Calculated properties

B1 Cu1 S2 in #122 by HSE -> theoretical Eg^dir 2.74 eV [measured: band gap = 3.61 eV (powder, UV-Vis diffuse reflectance)]
Ag1 Al2 As1 Se2 in #119 by HSE -> theoretical Eg^dir 1.89 eV, theoretical electronic band gap Eg with SOC included 1.81 eV
Ca1 O5 Sr4 in #87 by HSE -> theoretical Eg^dir 4.98 eV, D_calc 4.75 g cm⁻³, decomposition energy ΔEd (compound minus competing phases) 18 meV atom⁻¹
Ba1 Bi1 K1 O4 in #129 by HSE -> theoretical Eg^dir 2.69 eV
Cd1 Cu2 Se3 Si1 Te1 in #8 by r²SCAN+rVV10 -> theoretical Eg^dir 0.72 eV
Ag3 Cs1 Te2 in #12 by HSE -> theoretical Eg^dir 1.09 eV, theoretical electronic band gap Eg with SOC included 0.94 eV
tetradymite-type Bi2Te2Se in R-3m by HSE -> theoretical Eg^dir 0.71 eV [measured: band gap = 0.3 eV (kawazulite, rhombohedral tetradymite-type, single crystal, 295 K, infrared reflectance with Kramers-Kronig analysis)]
B3 O6 Tb1 in #60 by HSE (remark: 4f levels left out) -> theoretical Eg^dir 7.28 eV
B2 Ca1 Ge1 O6 in #148 by HSE -> theoretical Eg^dir 6.90 eV, theoretical electronic band gap Eg with SOC included 6.66 eV
Hg3VO2F6 in R-3m by HSE -> theoretical Eg^dir 2.52 eV, theoretical electronic band gap Eg with SOC included 2.51 eV
Ag3 Rb1 Te2 in #12 by HSE -> theoretical Eg^dir 1.01 eV, theoretical electronic band gap Eg with SOC included 0.86 eV
Al3 As2 Cu1 Se2 in #115 by HSE -> theoretical Eg^dir 2.05 eV, theoretical electronic band gap Eg with SOC included 1.99 eV, D_calc 4.19 g cm⁻³, decomposition energy ΔEd (compound minus competing phases) 11 meV atom⁻¹
ilmenite TiSnO3 by HSE -> theoretical Eg^dir 2.35 eV
Bi1 Na1 Se2 in #166 by r²SCANh -> theoretical Eg^dir 2.04 eV, theoretical electronic band gap Eg with SOC included 1.27 eV, D_calc 6.05 g cm⁻³, decomposition energy ΔEd (compound minus competing phases) -71 meV atom⁻¹ [measured: Bi1 Na1 Se2 (NaCl type, disordered cations, Fm-3m): density = 6.4 g/cm³ (powder, pycnometer)]
CuBC4N4 in P-43m by HSE -> theoretical Eg^dir 5.00 eV
Ba1 Hf1 N2 in #129 by HSE -> theoretical Eg^dir 2.36 eV, theoretical electronic band gap Eg with SOC included 2.25 eV, D_calc 7.99 g cm⁻³, decomposition energy ΔEd (compound minus competing phases) -114 meV atom⁻¹ [measured: smallest direct gap = 2.18 eV (298 K, diffuse reflectance), band gap = 2.17 eV (polycrystal, optical absorption edge)]
hexagonal WSi2 in #180 by HSE -> theoretical Eg^dir 1.14 eV
kesterite Ag2ZnSiSe4 by HSE -> theoretical Eg^dir 1.97 eV, D_calc 5.32 g cm⁻³, decomposition energy ΔEd (compound minus competing phases) -4 meV atom⁻¹
Ge1 Ru1 in #198 by HSE06+D3 -> theoretical Eg^dir 0.72 eV, theoretical electronic band gap Eg with SOC included 0.53 eV, D_calc 10.66 g cm⁻³, decomposition energy ΔEd (compound minus competing phases) -68 meV atom⁻¹ [measured: band gap = 0.15 eV (B20 cubic, ceramic, electrical resistivity)]
Mg2 O4 Si1 in #148 by HSE -> theoretical Eg^dir 6.11 eV, D_calc 2.68 g cm⁻³, decomposition energy ΔEd (compound minus competing phases) 22 meV atom⁻¹ [measured: Mg2 O4 Si1 (Pnma): optical gap = 8.4 eV (optical absorption and reflectivity); Mg2 O4 Si1 (phase not stated): density = 3.21 g/cm³ (orthorhombic)]
Ge1 Li2 O4 Zn1 in #7 by HSE -> theoretical Eg^dir 5.10 eV, theoretical electronic band gap Eg with SOC included 5.09 eV, D_calc 4.12 g cm⁻³, decomposition energy ΔEd (compound minus competing phases) -36 meV atom⁻¹
Nd1 O4 Sb1 in #15 by HSE (remark: 4f levels left out) -> theoretical Eg^dir 4.19 eV
As2 Ge1 Te4 in #160 by HSE -> theoretical Eg^dir 0.05 eV
CdGeP2 chalcopyrite, ISPIN = 1 by r²SCANh -> theoretical Eg^dir 1.79 eV, D_calc 4.60 g cm⁻³ [measured: CdGeP2 (I-42d): band gap = 1.8 eV (0 K), density = 4.66 g/cm³ (298 K, X-ray)]